Calculations on TbAu3In2 (P63/mmc) with PBEsol yield a cell volume per atom of 20.6 Å³/atom.
When TiS2 (C2/m) is measured, the volume is 39.12 Å³/atom (diffraction). With HSE06+D3, we obtain for TiS2 (titanium disulphide) (P63/mmc) a cell volume per atom of 18.3 Å³/atom.
Calculations on Suzuki-type Li6MgCl8 (Fm-3m) with HSE06 yield a computed minimum vertical gap between the valence and conduction bands of 7.50 eV, a ρ_calc of 2.13 g cm⁻³ and a decomposition energy ΔE_d (compound minus competing phases) of 17 meV atom⁻¹.
With HSE06, we obtain for Sb2Te3 (diantimony tritelluride) (Pnma) (carriers: electrons) a HSE06 minimum same-k energy spacing from the lowest conduction band to the next near the conduction band minimum (up to 5 eV) of 0.00 eV.